{"compound": "LuLiSSe", "space_group": "R-3m", "method": "hybrid DFT (HSE06)", "calculated smallest direct gap [eV]": 3.649}
{"compound": "Hg2SnGeP4", "space_group": "I-4", "method": "DFT (r2SCAN)", "volume [Å³ per atom]": 23.9}
{"compound": "Ca4AsSeSCl", "space_group": "I-4m2", "system": "under uniaxial strain of -1% in the [100] direction", "method": "DFT (PBEsol)", "energy relative to the unstrained cell [meV/atom]": 0.893, "uniaxial stress, positive in tension [GPa]": -1.197}
{"compound": "Pb3GeS3Se", "space_group": "Pmmm", "method": "DFT (PBEsol)", "formation energy [eV per atom]": -0.44}
{"compound": "zinc orthogermanate", "space_group": "Cmmm", "method": "PBE0", "calculated smallest direct gap [eV]": 3.788, "experimental value": "Zn2GeO4 (willemite, R-3): band gap = 4.6 eV"}
{"compound": "LiCdPTe4", "space_group": "I-4", "system": "under uniaxial strain of -2.4% in the [110] direction", "method": "hybrid DFT (HSE06)", "calculated band gap [eV]": 1.43}
{"compound": "AgNaSn2F6", "space_group": "R3", "method": "DFT (PBEsol)", "remark": "doubtful", "hole mass (harmonic mean over directions) [m_e]": 2.366}
{"compound": "Sr2Au3Ge", "space_group": "R-3m", "system": "biaxially strained by -0.75% in the (0001) plane", "method": "DFT (r2SCAN)", "strain normal to the (0001) plane [%]": 0.676}
{"compound": "Nb5VMo2", "space_group": "C2", "system": "under uniaxial strain of -4.5% in the [100] direction", "method": "hybrid DFT (HSE06)", "lowest optical phonon at the zone centre (negative if imaginary) [cm⁻¹]": 146.9}
{"compound": "rhombohedral BaTiO3", "space_group": "R3m", "method": "hybrid DFT (HSE06)", "calculated band gap [eV]": 4.13, "experimental value": "BaTiO3 (tetragonal, P4mm): band gap = 3.3 eV"}
{"compound": "MgCdHg2Se4", "space_group": "I-42m", "system": "+1.6% uniaxial strain along [100]", "method": "PBE0", "lowest optical phonon at the zone centre (negative if imaginary) [cm⁻¹]": 26.30}
{"compound": "BiAuOSe", "space_group": "Cmme", "system": "keeping the YAuOSe lattice", "method": "r2SCAN+SOC", "density of states within about 0.2 eV of the Fermi level [states/eV per atom]": 0.027}
{"compound": "Mn2CoIn", "space_group": "P4mm", "method": "MACE-MPA-0 (machine-learned potential)", "shear modulus (Hill average) [GPa]": 49.37, "Young's modulus (Hill average) [GPa]": 123.5, "elastic constant C11 [GPa]": 121.8, "elastic constant C12 [GPa]": 68.14, "elastic constant C13 [GPa]": 69.51, "elastic constant C33 [GPa]": 92.37}
{"compound": "xenotime-type lutetium(III) phosphate", "system": "under uniaxial strain of -3% in the [001] direction", "method": "DFT (r2SCAN)", "lowest optical phonon at the zone centre (negative if imaginary) [cm⁻¹]": 111.2, "mean lattice thermal conductivity at 300 K [W/(m K)]": 17.13, "lattice thermal conductivity across the c axis at 300 K [W/(m K)]": 14.86, "lattice thermal conductivity along the c axis at 300 K [W/(m K)]": 21.67, "mean lattice thermal conductivity at 300 K with a single isotope of each element [W/(m K)]": 17.15, "experimental value": "unstrained LuPO4 (I41/amd): thermal conductivity = 11.97 W/(m K) (polycrystal, 98% dense, 293 K, from thermal diffusivity and specific heat)"}
{"compound": "iridium triantimonide", "space_group": "Im-3", "system": "biaxially strained by -0.8% in the (111) plane", "method": "PET-MAD-S 1.6 (machine-learned potential)", "energy relative to the unstrained cell [meV/atom]": 1.774, "mean in-plane stress, positive in tension [GPa]": -1.391}
{"compound": "ScAgZrS4", "space_group": "Imma", "method": "r2SCAN+rVV10", "hole mass (harmonic mean over directions) [m_e]": 0.403}
{"compound": "Pb2HgZnS4", "space_group": "P3m1", "method": "DFT (PBEsol)", "electron effective mass [electron masses]": 0.68}
{"compound": "Mg2Si", "space_group": "Fm-3m", "method": "TM", "remark": "doubtful: the gap is so narrow that the bands may be crossed or inverted", "calculated smallest direct gap [eV]": 2.090, "experimental value": "smallest direct gap = 2.27 eV (antifluorite, E0 transition at k = 0, tentative assignment, electroreflectance)"}
{"compound": "RhSn2", "space_group": "Fm-3m", "method": "hybrid DFT (HSE06)", "remark": "without LO-TO splitting", "highest zone-center phonon [cm⁻¹]": 165}
{"compound": "chromium monogermanide", "space_group": "P2_13", "system": "biaxially strained by +1.5% in the (001) plane", "method": "DFT (r2SCAN)", "magnetic moment [μB per atom]": 0.99}
{"compound": "MgZn2Se3", "space_group": "Cm", "method": "r2SCAN+D3(BJ)", "electron effective mass [electron masses]": 0.16}
{"compound": "Gd3MoO6", "space_group": "R-3", "method": "hybrid DFT (HSE06)", "remark": "doubtful", "largest spin moment on one atom [μB]": 6.840}
{"compound": "FeSi2", "space_group": "P4/mmm", "system": "-1% uniaxial strain along [001]", "method": "DFT (PBEsol)", "remark": "without LO-TO splitting", "highest zone-center phonon [cm⁻¹]": 571}
{"compound": "CaCdGa3", "space_group": "I-4m2", "method": "HSE12", "lowest optical phonon at the zone centre (negative if imaginary) [cm⁻¹]": 63.30}